Calculated properties

formula  symmetry  system  theory  remark  result  lab value
Co1 Ni1 Si6 Ti1  I4mm, tetragonal  +4.5% uniaxial strain along [100], other dimensions held  PBE  doubtful: the k-mesh, or the interpolation on it, may be too coarse  density of states within about 0.2 eV of the Fermi level 0.363 states/eV per atom  -
simple cubic elemental tin  -  at 0.5 GPa  LDA  -  density of states within about 0.4 eV of the Fermi level 0.550 states/eV per atom  -
Ba3NiRuO6  C2/c  -  PBE+U  -  energy of formation -2.30 eV/atom  -
S4 Se1 Te1 Zn6  P3m1, trigonal  -  Stillinger-Weber (force field)  -  volume 22.0 Å³/atom  -
Co1 Ni2 Si8 W1  P4mm, tetragonal  -  GFN1-xTB (tight binding)  doubtful: it relaxed to a cell whose proportions differ from the given one's by over 8%  volume 15.6 Å³/atom  -
Li3 P1 S3 Se1  Aem2, orthorhombic  -  LDA  -  hole mass (harmonic mean over directions) 1.200 m_e  -
MgZn2S3  Pmm2  -  HSE06@PBE  -  calculated band gap 3.43 eV  -
ordered Mg0.5Zn0.5O  P3m1, trigonal  -1% biaxial strain in the (0001) plane  PBE  -  lattice constant a 3.265 Å; lattice constant c 10.54 Å; density 4.155 g/cm³; mean distance to the nearest neighbour 1.988 Å; shortest distance from Zn to its first shell of neighbours 1.995 Å; longest distance from Zn to its first shell of neighbours 2.013 Å  -
zinc-blende silver monochloride  -  +2% uniaxial strain along [110]  RPBE  -  energy relative to the unstrained cell 0.299 meV/atom; uniaxial stress, positive in tension 0.266 GPa  -
Co3 Ge2 Si1 Ti3  P-6, hexagonal  -  SevenNet-0 (machine-learned potential)  -  elastic constant C44 65.52 GPa; Poisson's ratio (Hill average) 0.368; longitudinal speed of sound in a polycrystal 5.919 km/s; transverse speed of sound in a polycrystal 2.701 km/s; elastic Debye temperature 380.2 K  -
hexagonal-diamond germanium  -  +1.5% biaxial strain in the (0001) plane, other dimensions held  PBE  -  energy relative to the unstrained cell 4.628 meV/atom; mean in-plane stress, positive in tension 2.090 GPa  -
Eu1 Se4 Si1 Zn1  Ama2, orthorhombic  -1% biaxial strain in the (010) plane  LDA  -  lattice constant a 10.32 Å; lattice constant b 6.138 Å; lattice constant c 10.28 Å; density 5.725 g/cm³; mean distance to the nearest neighbour 2.416 Å; shortest distance from Si to its first shell of neighbours 2.289 Å  -
CaCl2-type platinic oxide  -  +2.4% biaxial strain in the (001) plane, other dimensions held  PBE  without LO-TO splitting  top optical phonon 617 cm-1  unstrained PtO2 (α, P-3m1): highest zone-centre phonon 560 cm⁻¹ (Eg, highest of Raman-active modes only, Raman scattering)
In3 O6 Sc1  R3, rhombohedral  -1.5% biaxial strain in the (0001) plane  PBE  -  energy relative to the unstrained cell 5.630 meV/atom; mean in-plane stress, positive in tension -4.607 GPa  -
Mo3 Re1 S4 Se4  P3m1, trigonal  -2.25% biaxial strain in the (0001) plane  r²SCAN+rVV10  -  density of states within about 0.4 eV of the Fermi level 0.199 states/eV per atom; spin polarisation near the Fermi level 42.78 %; largest spin moment on one atom 0.684 μB  -
Co3Ag  Pmmm  -  PW91  -  net moment 1.26 μB/atom  -
Ag1 P3  Pm-3m, cubic  -  PBEsol  doubtful  density of states within about 0.2 eV of the Fermi level 0.503 states/eV per atom; mean Fermi velocity 7.388 10⁵ m/s  -
B2 LaMg  -  -  MACE-MPA-0 (machine-learned potential)  -  volume 31.2 Å³/atom  volume 31.29 Å³/atom (diffraction)
ordered Si0.125Ge0.875  Pmm2, orthorhombic  +2.25% shear strain between [100] and [010]  r2SCAN  without LO-TO splitting  top optical phonon 397 cm-1  -
TaNbGe  P3m1  -  SCAN  -  density of states within about 0.2 eV of the Fermi level 0.462 states/eV per atom; mean Fermi velocity 5.266 10⁵ m/s  -
Al2 As2 In1 Sb1  Imm2, orthorhombic  -  MACE-MPA-0+D3(BJ) (machine-learned potential)  -  lowest optical phonon at the zone centre (negative if imaginary) 60.12 cm⁻¹  -
Pt2GeSi  Pmc21  -1.5% uniaxial strain along [010]  MACE-MPA-0 (machine-learned potential)  -  energy relative to the unstrained cell 1.561 meV/atom; uniaxial stress, positive in tension -2.033 GPa  -
Mo5 N6 Ta1  Cm, monoclinic  -  PBE  -  volume 10.3 Å³/atom  -
Zr3Si3N8  R3  +2.4% biaxial strain in the (0001) plane  PET-OMAD-S (machine-learned potential)  -  volume 12.1 Å³/atom  -
Al2 N1 P1  R3m, rhombohedral  -  PBE  without LO-TO splitting  top optical phonon 628 cm-1  -
Ca1 Hf2 O6 Pb1  P4/mmm, tetragonal  -  r2SCAN  doubtful: it includes the strain energy of another functional's geometry  energy of formation -3.21 eV/atom  -
ordered Ta0.5Nb0.5As0.5P0.5  Cm, monoclinic  +1.2% uniaxial strain along [010]  r2SCAN  -  volume 16.7 Å³/atom  -
Ta5V2C6Si  R3m  +2% biaxial strain in the (0001) plane  r2SCAN  -  strain normal to the (0001) plane -1.513 %  -
Mo1 N3 W2  I4/mmm, tetragonal  at 4 GPa  LDA  -  density of states within about 0.2 eV of the Fermi level 0.306 states/eV per atom  -
As1 Ce2 O2  I4/mmm, tetragonal  -  PBEsol  -  volume 17.8 Å³/atom  -
Ti3Mo2Cu5  P3m1  at 10 GPa  EAM (force field)  -  volume 13.9 Å³/atom  -
Ca1 Cr4 S8  R-3m, rhombohedral  spins alternating (10-10) planes  PBEsol  -  net moment 0.00 μB/atom  -